Calculated properties

crystal	space group	case	method	remark	result	experiment
FeSi-type osmium monosilicide	-	-	PW91	-	shear modulus (VRH average) 81.29 GPa; Young's modulus E in the Hill approximation 215.2 GPa; c11 247.7 GPa; c12 181.2 GPa; c44 145.5 GPa	-
PNbO4	No. 65	-	PET-OMat-S (machine-learned potential)	-	shear modulus (VRH average) 132.2 GPa; Young's modulus E in the Hill approximation 336.3 GPa; VRH Poisson's ratio 0.272; polycrystalline P-wave velocity 8.972 km/s; polycrystalline shear wave velocity 5.019 km/s; elastic Debye temperature θD 774.4 K	-
In2TeSe	No. 160	-	LDA	doubtful	shear modulus (VRH average) 14.19 GPa; Young's modulus E in the Hill approximation 36.40 GPa; c11 63.69 GPa; c12 20.62 GPa; c13 15.80 GPa; c33 33.31 GPa	-
delafossite copper indium oxide	No. 166	-	PBE+D3(BJ)	-	shear modulus (VRH average) 30.23 GPa; Young's modulus E in the Hill approximation 83.72 GPa; c11 161.7 GPa; c12 70.14 GPa; c13 95.01 GPa	-
Ta4Ti3C7	Cm	-	SevenNet-0 (machine-learned potential)	-	shear modulus (VRH average) 130.0 GPa; Young's modulus E in the Hill approximation 337.7 GPa	-
magnesium germanium nitride (MgGeN2)	No. 156	-	PET-OMat-S (machine-learned potential)	-	shear modulus (VRH average) 70.68 GPa; Young's modulus E in the Hill approximation 178.5 GPa; c11 227.8 GPa; c12 90.03 GPa; c13 52.28 GPa; c33 284.0 GPa	-
InAlO3	P63/mmc	on the lattice of InGaO3	PBE	-	shear modulus (VRH average) 78.41 GPa; Young's modulus E in the Hill approximation 197.2 GPa; c11 223.8 GPa; c12 88.42 GPa; c13 91.31 GPa	-
Cu3Au-type La3In	-	-	MACE-MPA-0 (machine-learned potential)	-	shear modulus (VRH average) 22.35 GPa; Young's modulus E in the Hill approximation 55.70 GPa; c11 59.90 GPa; c12 24.88 GPa; c44 26.32 GPa; VRH Poisson's ratio 0.246	-
Fe2Pt3Ni3	No. 99	-	EAM (force field)	-	shear modulus (VRH average) 52.99 GPa; Young's modulus E in the Hill approximation 145.2 GPa; c11 265.3 GPa; c12 154.5 GPa; c13 175.0 GPa; c33 183.7 GPa	-
BaAgAs	P63/mmc	-	LDA	-	shear modulus (VRH average) 34.91 GPa; Young's modulus E in the Hill approximation 87.32 GPa; c11 128.0 GPa; c12 43.52 GPa; c13 33.96 GPa; c33 71.20 GPa	-
rock-salt lead telluride	-	-	PET-OMat-S (machine-learned potential)	-	shear modulus (VRH average) 17.68 GPa; Young's modulus E in the Hill approximation 45.80 GPa; c11 90.25 GPa; c12 10.86 GPa; c44 9.57 GPa; VRH Poisson's ratio 0.295	shear modulus 23.1 GPa, Young's modulus 56.9 GPa, C11 107 GPa (rocksalt), C12 7.7 GPa (single crystal, 298 K, adiabatic), C44 13.43 GPa (altaite, 298 K), Poisson's ratio 0.26
HfCo2NiSi4	No. 6	-	SevenNet-0 (machine-learned potential)	-	shear modulus (VRH average) 41.18 GPa; Young's modulus E in the Hill approximation 113.3 GPa; VRH Poisson's ratio 0.376; polycrystalline P-wave velocity 5.316 km/s; polycrystalline shear wave velocity 2.373 km/s; elastic Debye temperature θD 336.7 K	-
In2AlN3	No. 119	-	PBE	-	shear modulus (VRH average) 67.73 GPa; Young's modulus E in the Hill approximation 175.5 GPa; c11 257.3 GPa; c12 54.30 GPa; c13 117.4 GPa	-
CsCl-type ruthenium monosilicide	-	cell parameters taken from RuAl	MACE-MPA-0 (machine-learned potential)	-	shear modulus (VRH average) 72.79 GPa; Young's modulus E in the Hill approximation 192.2 GPa; c11 365.4 GPa; c12 84.74 GPa; c44 45.38 GPa	-
indium monotelluride (InTe)	No. 140	-	PBEsol	-	shear modulus (VRH average) 16.85 GPa; Young's modulus E in the Hill approximation 41.62 GPa; c11 40.27 GPa; c12 11.62 GPa; c13 19.89 GPa; c33 62.00 GPa	-
cubic strontium titanate	-	-	MACE-MPA-0+D3(BJ) (machine-learned potential)	-	shear modulus (VRH average) 113.3 GPa; Young's modulus E in the Hill approximation 281.0 GPa; c11 332.6 GPa; c12 103.6 GPa; c44 112.6 GPa; VRH Poisson's ratio 0.240	shear modulus 117 GPa (cubic perovskite), Young's modulus 285 GPa, C11 316 GPa (cubic perovskite), C12 100.64 GPa (cubic, single crystal, 298 K), C44 120.8 GPa (cubic perovskite, single crystal, 295 K, resonant ultrasound spectroscopy), Poisson's ratio 0.23
Pb6S5Se	No. 164	-	LDA	-	shear modulus (VRH average) 36.08 GPa; Young's modulus E in the Hill approximation 91.05 GPa; c11 109.5 GPa; c12 31.97 GPa; c13 49.60 GPa; c33 92.13 GPa	-
PtNiCu3	No. 156	-	PET-OMat-S (machine-learned potential)	-	shear modulus (VRH average) 26.10 GPa; Young's modulus E in the Hill approximation 73.66 GPa; c11 180.1 GPa; c12 134.2 GPa; c13 79.20 GPa; c33 306.2 GPa	-
Ba3TaZr2O9	No. 123	-	MACE-MPA-0 (machine-learned potential)	-	shear modulus (VRH average) 83.93 GPa; Young's modulus E in the Hill approximation 212.7 GPa; c11 289.9 GPa; c12 86.02 GPa; c13 82.99 GPa; c33 287.4 GPa	-
SnSi4Ge5	No. 160	-	PET-OMat-S (machine-learned potential)	-	shear modulus (VRH average) 43.56 GPa; Young's modulus E in the Hill approximation 106.5 GPa; c11 126.4 GPa; c12 33.18 GPa; c13 28.88 GPa; c33 141.7 GPa	-
rock-salt sodium fluoride	No. 225	-	PET-MAD-S 1.6 (machine-learned potential)	-	shear modulus (VRH average) 34.14 GPa; Young's modulus E in the Hill approximation 84.47 GPa; c11 119.0 GPa; c12 20.85 GPa; c44 26.69 GPa; VRH Poisson's ratio 0.237	shear modulus 30.7 GPa, Young's modulus 76 GPa, C11 97 GPa (NaCl type, single crystal, 300 K), C12 22.9 GPa (4.2 K), C44 28 GPa (single crystal, 298 K, adiabatic), Poisson's ratio 0.24
ZrGe5N8	No. 166	-	SevenNet-l3i5 (machine-learned potential)	-	shear modulus (VRH average) 113.8 GPa; Young's modulus E in the Hill approximation 285.2 GPa; c11 379.8 GPa; c12 139.8 GPa; c13 96.26 GPa; c33 318.8 GPa	-
Ti2IrCu	No. 11	-	PET-OMat-S (machine-learned potential)	-	shear modulus (VRH average) 56.66 GPa; Young's modulus E in the Hill approximation 149.8 GPa	-
Ga2AlPAs2	I-4m2	-	GFN1-xTB (tight binding)	-	shear modulus (VRH average) 31.79 GPa; Young's modulus E in the Hill approximation 81.53 GPa; c11 111.5 GPa; c12 28.78 GPa; c13 47.71 GPa; c33 90.68 GPa	-
Ag3Zn3Ge2	No. 25	-	PET-OMat-S (machine-learned potential)	-	shear modulus (VRH average) 11.61 GPa; Young's modulus E in the Hill approximation 33.12 GPa; VRH Poisson's ratio 0.426; polycrystalline P-wave velocity 3.347 km/s; polycrystalline shear wave velocity 1.203 km/s; elastic Debye temperature θD 157.6 K	-
beryllium selenide (BeSe)	No. 194	-	r2SCAN	-	shear modulus (VRH average) 19.78 GPa; Young's modulus E in the Hill approximation 55.42 GPa; E − EZB 566.9 meV/atom; VRH Poisson's ratio 0.401	-
cesium bromide (CsBr)	No. 194	-	PBEsol	-	shear modulus (VRH average) 2.33 GPa; Young's modulus E in the Hill approximation 6.47 GPa; energy per atom referenced to the CsCl-type structure 40.84 meV/atom; VRH Poisson's ratio 0.387	CsBr (CsCl structure, Pm-3m): Poisson's ratio 0.266 (polycrystal, 298 K, Voigt-Reuss-Hill average of single-crystal constants, from single-crystal elastic constants); CsBr (Pm-3m): shear modulus 9 GPa (polycrystal, 260 K, Hill average computed from single-crystal elastic constants), Young's modulus 22 GPa
Co3CuTe4	No. 10	-	MACE-MPA-0 (machine-learned potential)	-	shear modulus (VRH average) 33.10 GPa; Young's modulus E in the Hill approximation 87.99 GPa; VRH Poisson's ratio 0.329; polycrystalline P-wave velocity 3.948 km/s; polycrystalline shear wave velocity 1.993 km/s; elastic Debye temperature θD 250.6 K	-
SrPbHf2O6	No. 123	-	SevenNet-0 (machine-learned potential)	-	shear modulus (VRH average) 87.37 GPa; Young's modulus E in the Hill approximation 223.2 GPa; c11 323.8 GPa; c12 89.49 GPa; c13 88.98 GPa; c33 322.8 GPa	-
Hg2SeTe	No. 160	-	Stillinger-Weber (force field)	-	shear modulus (VRH average) 16.06 GPa; Young's modulus E in the Hill approximation 43.19 GPa; c11 69.67 GPa; c12 35.92 GPa; c13 33.33 GPa; c33 72.71 GPa	-
Ge2N2O	Imm2	-	PBE+D3(BJ)	-	shear modulus (VRH average) 50.93 GPa; Young's modulus E in the Hill approximation 123.0 GPa; E − E(Cmc21) 23.24 meV/atom	-
LiGeSi	No. 160	-	PET-OMAD-S (machine-learned potential)	-	shear modulus (VRH average) 28.90 GPa; Young's modulus E in the Hill approximation 67.67 GPa; c11 126.3 GPa; c12 34.17 GPa; c13 -1.06 GPa; c33 44.96 GPa	-